Simulation summary

compound, space group, case, theory, remark, result, experiment
La2PdSi, Amm2, on the lattice of La2CuSi, PBEsol+DMFT, -, largest lasting moment of a d shell in the paramagnet 0.021 μB; largest instantaneous moment of a d shell 0.766 μB; mass enhancement of the quasiparticles 1.003, -
GaBAsSb, Pmm2, -, PET-OMAD-S (machine-learned potential), -, formation energy 0.2 eV/atom, -
LuFCl2, C2/c, -, GGA-PBEsol, -, volume 19 Å³/atom, -
Zn₂TiPbO₆, R3, -, r²SCAN, doubtful, hole mass (harmonic mean over directions) 2.441 m_e, -
Cs₂RuBr₆, Fm3̄m, -, MACE-MPA-0 (machine-learned potential), -, volume 37 Å³/atom, -
I₈BrCl₃, P1, "(100)-plane biaxial strain: -2.25%, cell clamped out of plane", HSE06+D3(BJ), without LO-TO splitting, highest zone-center phonon frequency 343 cm-1, -
Au₂Al₂SeS₃, P1, -, WC, -, theoretical band gap 0.7 eV, -
TaNbNi, Ima2, -, r²SCAN, -, lattice constant a 4.851 Å; lattice constant b 6.196 Å; lattice constant c 6.196 Å; density 11.86 g/cm³; mean distance to the nearest neighbour 2.561 Å, -
C₆H₄ClNO₂, P1, at 3 GPa, HSE06+D3(BJ), -, volume 10 Å³/atom, "C6H4ClNO2 (P1) at ambient pressure: volume = 11.08 Å³/atom (90 K, diffraction)"
Zn₃Sc₂O₆, R3m, -, r²SCAN, -, hole mass (harmonic mean over directions) 1.152 m_e, -
VP, Pnma, -, HSE, -, density of states within about 0.2 eV of the Fermi level 0.283 states/eV per atom, -
delafossite ScCuO2, R-3m, -2.4% uniaxial strain along [0001], GGA-PBEsol, -, "energy relative to the unstrained cell 7.184 meV/atom; uniaxial stress, positive in tension -7.382 GPa", -
BaSrMgB₂O₆, Cm, -, r²SCAN, -, volume 12 Å³/atom, -
YPbO₂Cl, I4mm, -, GGA-PBEsol, -, lowest optical phonon at the zone centre (negative if imaginary) 63.93 cm⁻¹; mean electronic relative permittivity 4.917; long-wavelength refractive index (mean over directions) 2.217; birefringence (extraordinary less ordinary index) -0.075, -
Cs3PO2S2, Imm2, -, r²SCAN, without LO-TO splitting, highest zone-center phonon frequency 1074 cm-1, -
ScMoCr₄, F4̄3m, -, HSE, -, bulk modulus 234 GPa, -
NaLiZn2I6, Cm, -, r²SCAN, -, theoretical band gap 3.0 eV, -
CdAs₂O₆, P3̄1m, -, MS2, -, theoretical band gap 2.7 eV, -
Al₄C₂SSe, I4̄, -, GGA-PBEsol, -, lowest optical phonon at the zone centre (negative if imaginary) 157.4 cm⁻¹; mean electronic relative permittivity 7.074; long-wavelength refractive index (mean over directions) 2.660, -
Ba₄Au, Pm3̄m, -, r²SCAN+D3(BJ)-ATM, -, formation energy -0.3 eV/atom, -
In2AlP2As, I-4m2, +1.6% biaxial strain in the (001) plane, r²SCAN, -, strain normal to the (001) plane -1.750 %, -
3R-Lu₂CCl₂, -, -, SevenNet-l3i5+D3(BJ) (machine-learned potential), -, lowest optical phonon at the zone centre (negative if imaginary) 76.74 cm⁻¹, -
Ga₂S₃, Fddd, -, DD-r²SCANH, -, theoretical band gap 1.7 eV, Ga2S3 (Cc): band gap = 3.2 eV
InGa₂N₃, Imm2, +1% (100) biaxial strain, GGA-PBEsol, -, lattice constant a 3.257 Å; lattice constant b 9.978 Å; lattice constant c 4.715 Å; density 6.420 g/cm³; mean distance to the nearest neighbour 1.989 Å; shortest distance from In to its first shell of neighbours 2.134 Å, -